Crystal & Space group & System & Functional & Remark & Result & observed \\
\hline
CoMn3Te4 & P-3m1 & - & LDA & not the ground state & electronic DOS in a window of about ±0.2 eV centered on the Fermi energy 1.098 states/eV per atom; spin polarisation of the electronic states near the Fermi level -33.18 %; maximum spin magnetic moment on a single atom 3.502 μ_B & - \\
rhombohedral InAlPSb & R3m & biaxially strained by -2% in the (0001) plane & PBE & - & electronic DOS in a window of about ±0.2 eV centered on the Fermi energy 0.126 states/eV per atom; strain-induced change in total energy 7.389 meV/atom; avg. in-plane stress (+ = tension) -2.076 GPa & - \\
B27 FeB & - & biaxially strained by +1.6% in the (001) plane & PBEsol & - & electronic DOS in a window of about ±0.2 eV centered on the Fermi energy 0.800 states/eV per atom; spin polarisation of the electronic states near the Fermi level -74.44 %; maximum spin magnetic moment on a single atom 1.206 μ_B; strain-induced change in total energy 6.200 meV/atom; avg. in-plane stress (+ = tension) 8.292 GPa & unstrained FeB (Pnma): ordered moment = 1.1 μB (for Fe, 4 K, magnetisation) \\
cubic MnCo$_3$ & Pm-3m & using the TiCo$_3$ cell parameters & PBE & - & electronic DOS in a window of about ±0.2 eV centered on the Fermi energy 1.620 states/eV per atom; mean Fermi speed 2.390 10⁵ m/s; spin polarisation of the electronic states near the Fermi level -14.32 %; maximum spin magnetic moment on a single atom 2.663 μ_B & unstrained Co0.75Mn0.25 (alloy, Fm-3m): ordered moment = 0.6 μB (for Co, average moment) \\
trigonal Ge$_7$C & P3m1 & - & GFN1-xTB (tight binding) & - & electronic DOS in a window of about ±0.2 eV centered on the Fermi energy 0.124 states/eV per atom; stiffness matrix element C11 89.93 GPa; stiffness matrix element C12 115.2 GPa; stiffness matrix element C13 56.41 GPa; stiffness matrix element C33 158.5 GPa; stiffness matrix element C44 23.65 GPa & - \\
zinc-blende GaBi & F-43m & +0.5% uniaxial strain along [110] & PW91 & - & electronic DOS in a window of about ±0.2 eV centered on the Fermi energy 0.094 states/eV per atom & - \\
CuSbF2Cl2 & P4mm & - & LAK & - & electronic DOS in a window of about ±0.2 eV centered on the Fermi energy 0.109 states/eV per atom & - \\
monoclinic SbIn & C2/m & - & SCAN & - & electronic DOS in a window of about ±0.2 eV centered on the Fermi energy 0.487 states/eV per atom & - \\
cubic PtAg$_3$ & Pm-3m & biaxially strained by +0.75% in the (001) plane & PBEsol & - & electronic DOS in a window of about ±0.2 eV centered on the Fermi energy 0.335 states/eV per atom; mean Fermi speed 8.462 10⁵ m/s; strain-induced change in total energy 0.668 meV/atom; avg. in-plane stress (+ = tension) 0.885 GPa & - \\
rhombohedral AgFeAsCl & R3m & using the AgNiAsCl cell parameters & PBEsol & - & electronic DOS in a window of about ±0.2 eV centered on the Fermi energy 0.680 states/eV per atom; mean Fermi speed 1.706 10⁵ m/s; spin polarisation of the electronic states near the Fermi level -84.22 %; maximum spin magnetic moment on a single atom 1.225 μ_B & - \\
cubic perovskite CsCuCl$_3$ & - & - & PBE+D3 & - & electronic DOS in a window of about ±0.2 eV centered on the Fermi energy 0.361 states/eV per atom; shear modulus (VRH average) 18.70 GPa; modulus of elasticity (Hill average) 48.18 GPa; stiffness matrix element C11 54.31 GPa; stiffness matrix element C12 29.71 GPa; stiffness matrix element C44 24.77 GPa & - \\
trigonal YbReMnSb$_2$ & P3m1 & uniaxial strain ε = +1.5% along [0001] & SCAN & doubtful; 4f moments left out & electronic DOS in a window of about ±0.2 eV centered on the Fermi energy 0.581 states/eV per atom; spin polarisation of the electronic states near the Fermi level 42.56 %; maximum spin magnetic moment on a single atom 3.207 μ_B & - \\
ZrW2TiSi4 & Pmm2 & - & r2SCAN & - & electronic DOS in a window of about ±0.2 eV centered on the Fermi energy 0.384 states/eV per atom & - \\
tetragonal NiRu & P4/mmm & - & r2SCAN & - & electronic DOS in a window of about ±0.2 eV centered on the Fermi energy 1.228 states/eV per atom; mean Fermi speed 4.079 10⁵ m/s; shear modulus (VRH average) 123.8 GPa; modulus of elasticity (Hill average) 323.1 GPa; stiffness matrix element C11 408.4 GPa; stiffness matrix element C12 217.1 GPa & - \\
WMo & Imma & started as C2/m & r²SCAN+SOC & - & electronic DOS in a window of about ±0.2 eV centered on the Fermi energy 0.463 states/eV per atom & - \\
trigonal YCl & P-3m1 & - & r2SCAN & - & electronic DOS in a window of about ±0.2 eV centered on the Fermi energy 1.344 states/eV per atom; mean Fermi speed 2.071 10⁵ m/s & - \\
orthorhombic MgAg & Cmcm & - & PBEsol & - & electronic DOS in a window of about ±0.2 eV centered on the Fermi energy 0.297 states/eV per atom; mean Fermi speed 11.79 10⁵ m/s & - \\
LaB6 & Pm-3m & +1.5% uniaxial strain along [001] & optB88-vdW & - & electronic DOS in a window of about ±0.2 eV centered on the Fermi energy 0.123 states/eV per atom; strain-induced change in total energy 3.216 meV/atom; stress along the uniaxial loading direction (positive for tension) 6.584 GPa & - \\
alpha-Cr & - & - & PBEsol & - & electronic DOS in a window of about ±0.2 eV centered on the Fermi energy 0.688 states/eV per atom; mean Fermi speed 5.417 10⁵ m/s; directionally averaged bare plasma frequency 7.380 eV; orientationally averaged ρλ figure of merit 5.653 10⁻¹⁶ Ω m² & - \\
Nb2CuAl & Pmmm & - & BLYP & - & electronic DOS in a window of about ±0.2 eV centered on the Fermi energy 0.685 states/eV per atom & - \\
hcp Ti & - & biaxially strained by +0.8% in the (0001) plane & LDA (VWN) & - & electronic DOS in a window of about ±0.2 eV centered on the Fermi energy 1.098 states/eV per atom & - \\
hexagonal ScBN$_2$ & P-6m2 & using the AlBN$_2$ cell parameters & LDA & - & electronic DOS in a window of about ±0.2 eV centered on the Fermi energy 0.310 states/eV per atom; mean Fermi speed 3.219 10⁵ m/s & - \\
orthorhombic GaAlNAs & Pmm2 & - & PBEsol & doubtful & electronic DOS in a window of about ±0.2 eV centered on the Fermi energy 0.161 states/eV per atom & - \\
orthorhombic MoAg & Cmmm & under +2.25% shear between [010] and [100] & AM05 & - & electronic DOS in a window of about ±0.2 eV centered on the Fermi energy 0.676 states/eV per atom; mean Fermi speed 5.626 10⁵ m/s; strain-induced change in total energy 3.442 meV/atom; shearing stress (τ) 3.151 GPa & - \\